compound & symmetry & system & method & remark & result & measured \\
\hline
ordered NaAlAs$_{0.75}$P$_{0.25}$ & #1 & - & HSE06 & - & theoretical smallest direct gap 1.237 eV & - \\
BeCd3Te3S & R3m & - & HSE06 & - & theoretical smallest direct gap 1.830 eV; hole mass (harmonic mean over directions) 0.461 m_e & - \\
InScLa$_{2}$O$_{6}$ & #14 & under 9 GPa & evGW0@r²SCAN & - & theoretical smallest direct gap 6.604 eV & - \\
CuGaCl4 & I-4 & - & evGW0@r²SCAN & - & theoretical smallest direct gap 4.248 eV & - \\
LiNbWO6 & P-421m & - & DD-r²SCANH & - & theoretical smallest direct gap 4.490 eV; median energy of the optical transitions 8.219 eV & - \\
K$_2$ZnCl$_4$ & C2/m & - & PBEsol & - & theoretical smallest direct gap 4.057 eV & - \\
C6H2Ga2Cl2O4 & P-1 & +1.6% uniaxial strain along [100] & vdW-DF2 & - & theoretical smallest direct gap 1.426 eV & - \\
Ac$_{2}$SeH$_{4}$ & #166 & constrained to the Ac$_{2}$SH$_{4}$ lattice & DSH & - & theoretical smallest direct gap 3.935 eV & - \\
Zn$_{6}$MgS$_{6}$Se & #160 & under biaxial strain of -2% in the (0001) plane & PBEsol & - & theoretical smallest direct gap 1.522 eV & - \\
C3H9ClSn & P21/m & at 1 GPa & HSE06+D3 & - & theoretical smallest direct gap 6.184 eV & - \\
CS$_{2}$ & #136 & - & HSE06+D3(BJ) & - & theoretical smallest direct gap 3.808 eV & - \\
CsBrF$_{6}$ & #166 & under uniaxial strain of -3% in the [0001] direction & DD-PBE0 & - & theoretical smallest direct gap 7.761 eV & - \\
Pb$_{3}$STe$_{2}$ & #156 & - & GW (G0W0@PBE) & - & theoretical smallest direct gap 1.120 eV & - \\
Sn$_{5}$Cd$_{2}$S$_{7}$ & #160 & - & HSE06 & - & theoretical smallest direct gap 0.828 eV & - \\
C20H28O4 & P-1 & - & TM & - & theoretical smallest direct gap 2.601 eV & - \\
C16H4Cl4N4 & P-1 & +0.5% biaxial strain in the (010) plane & evGW0@r²SCAN & - & theoretical smallest direct gap 3.332 eV & - \\
InCuSeS & #81 & - & r2SCAN & - & theoretical smallest direct gap 0.233 eV & InCuSeS (alloy, I-42d): band gap = 1.2 eV \\
Pb$_{2}$GeBr$_{6}$ & #166 & - & rev-vdW-DF2 & - & theoretical smallest direct gap 1.969 eV & - \\
C$_{6}$H$_{6}$N$_{2}$O$_{2}$Te & #2 & under biaxial strain of -2% in the (001) plane & r²SCAN+rVV10+SOC & - & theoretical smallest direct gap 2.363 eV & - \\
PbSi$_{4}$O$_{9}$ & #188 & - & evGW@r²SCAN & - & theoretical smallest direct gap 6.000 eV & - \\
ordered In$_{0.8}$Ga$_{0.2}$N & #87 & under uniaxial strain of +1.6% in the [100] direction & MS-B86bl & - & theoretical smallest direct gap 1.037 eV & In0.8Ga0.2N (alloy, P63mc): band gap = 0.98 eV (film, 10 K, photoluminescence) \\
ordered Zn$_{0.5}$Cd$_{0.5}$Te & #115 & under uniaxial strain of -3% in the [110] direction & RS-DDH & - & theoretical smallest direct gap 1.498 eV & - \\
ordered ZnGa$_{1.5}$Al$_{0.5}$O$_{4}$ & #166 & - & mBJ & - & theoretical smallest direct gap 4.903 eV & - \\
Ca$_6$SSe$_4$Te & C2/m & - & PBEsol & - & theoretical smallest direct gap 2.403 eV & - \\
Mg5ZnSe3Te3 & P3m1 & - & BLYP & - & theoretical smallest direct gap 1.576 eV & - \\
YNaRbCsCl$_{6}$ & #216 & -2.4% equibiaxial strain in (001), other strain components zero & HSE06 & - & theoretical smallest direct gap 6.506 eV & - \\
orthorhombic I & #64 & - & r²SCANh & - & theoretical smallest direct gap 1.856 eV & band gap = 1.3 eV \\
ordered LiSn$_{0.5}$Ge$_{0.5}$S$_{2}$ & #8 & - & PBEsol & - & theoretical smallest direct gap 1.954 eV & - \\
ZnLi$_{2}$Si & #216 & - & WC & - & theoretical smallest direct gap 1.302 eV & - \\
Cl & #64 & under uniaxial strain of +2.25% in the [100] direction & GW (G0W0@HSE06) & doubtful: the step to a band edge, which was taken from another method's bands, may not hold here & theoretical smallest direct gap 6.892 eV & - \\
InB$_{4}$PSb$_{4}$ & #82 & - & HSE06 & - & theoretical smallest direct gap 1.731 eV & - \\
Sc$_{6}$AsN$_{5}$ & #157 & under biaxial strain of -0.5% in the (0001) plane & DD-r²SCANH & - & theoretical smallest direct gap 3.021 eV & - \\